Calculated properties

Within HSE06@PBE, trigonal ordered Hg0.5Zn0.5S (P3m1, No. 156) ([1-100]–[11-20] shear strain: +2.25%) is found to have a calculated smallest direct gap of 1.218 eV.
Within hybrid DFT (HSE06), trigonal ordered CdS0.5Se0.5 (P3m1, No. 156) is found to have a calculated smallest direct gap of 1.759 eV.
In the lab, MgO (Fm-3m) shows a band gap of 7.6 eV. wurtzite magnesium oxide (P6_3mc, No. 186) was studied in PBE+D3(BJ), where its calculated smallest direct gap equals 3.151 eV.
tetragonal In3P2Sb (I-4m2, No. 119) was studied in hybrid DFT (HSE06), where its calculated smallest direct gap equals 0.540 eV.
Within DFT (LDA), orthorhombic Si3Ge2Sn (Imm2, No. 44) (biaxial ε∥ = +2.4%, (001) plane) (remark: doubtful: the gap is so narrow that the bands may be crossed or inverted) is found to have a calculated smallest direct gap of 0.058 eV.
Within DFT (r2SCAN), tetragonal Cu5FBr4 (I4/mmm, No. 139) (remark: doubtful: the gap is so narrow that the bands may be crossed or inverted) is found to have a calculated smallest direct gap of 0.872 eV.
orthorhombic lithium hydroxide (Cmcm, No. 63) was studied in PBE+D3, where its calculated smallest direct gap equals 3.861 eV.
Within HSE06@PBE, tetragonal strontium lanthanum gallate (I4mm, No. 107) is found to have a calculated smallest direct gap of 5.465 eV.
LiYHfZrO6 (I-4) was studied in RPBE, where its calculated smallest direct gap equals 3.935 eV.
Within HSE06@PBE, orthorhombic TaNbO5 (Pmm2, No. 25) (+2% biaxial (100) strain at constant perpendicular cell length) is found to have a calculated smallest direct gap of 4.450 eV.
Within HSE06@PBE, In2GaAlS6 (P-6m2) (at 0.5 GPa) is found to have a calculated smallest direct gap of 1.084 eV.
Within DFT (r2SCAN), trigonal lanthanum yttrium oxide (P3m1, No. 156) (+2% strain applied along the [11-20] axis) is found to have a calculated smallest direct gap of 4.920 eV.
Within DFT (LDA), SnAsBr (P3m1) is found to have a calculated smallest direct gap of 0.850 eV.
As measured, ZnS (F-43m) has a band gap of 3.6 eV (sphalerite, at Γ). Within GW (G0W0 from PBE), zinc-blende ZnS (F-43m, No. 216) is found to have a calculated smallest direct gap of 3.375 eV.
When AgBr (phase not stated) is measured, the smallest direct gap is 4.44 eV (4.2 K, exciton peak plus binding energy, optical absorption). Within GFN1-xTB (tight binding), wurtzite silver bromide is found to have a calculated smallest direct gap of 2.614 eV.
tetragonal lutetium niobate (P-4m2, No. 115) was studied in GW (G0W0 from PBE) (remark: doubtful: the step to a band edge, which was taken from another method's bands, may not hold here), where its calculated smallest direct gap equals 1.669 eV.
Experiment gives LiFeP2O7 (P21) an optical gap of 2.58 eV (single crystal, absorption edge in optical transmission) and an ordered moment of 4.6 μB (for Fe, at 1.5 K). Within hybrid DFT (HSE06), LiFeP2O7 (P21) (spins alternating (001) planes) is found to have a calculated smallest direct gap of 3.777 eV and a largest on-site spin moment of 4.300 μ_B.
ScGaO3 (R3c) (at 7.5 GPa) was studied in DFT (PBEsol), where its calculated smallest direct gap equals 4.159 eV.
Within DFT (PBEsol), a nanosheet of PbSb2Te4 is found to have a calculated smallest direct gap of 0.987 eV.
Within PBE0, Cs2PbSnBr6 (P4/mmm) is found to have a calculated smallest direct gap of 2.463 eV.
When Ga2S3 (Cc) is measured, the band gap is 3.2 eV. Within HSE03, Ga2S3 (R-3) is found to have a calculated smallest direct gap of 1.250 eV.
Within HSE06@PBE, Cd3ZnSe4 (Cm) is found to have a calculated smallest direct gap of 1.426 eV.
HfSnO4 (P-3m1) was studied in HSE06@PBE, where its calculated smallest direct gap equals 3.806 eV.
trigonal ordered Mg0.25Zn0.75Se0.5Te0.5 (P3m1, No. 156) (+2.4% biaxial (0001) strain at constant perpendicular cell length) was studied in hybrid DFT (HSE06), where its calculated smallest direct gap equals 1.621 eV.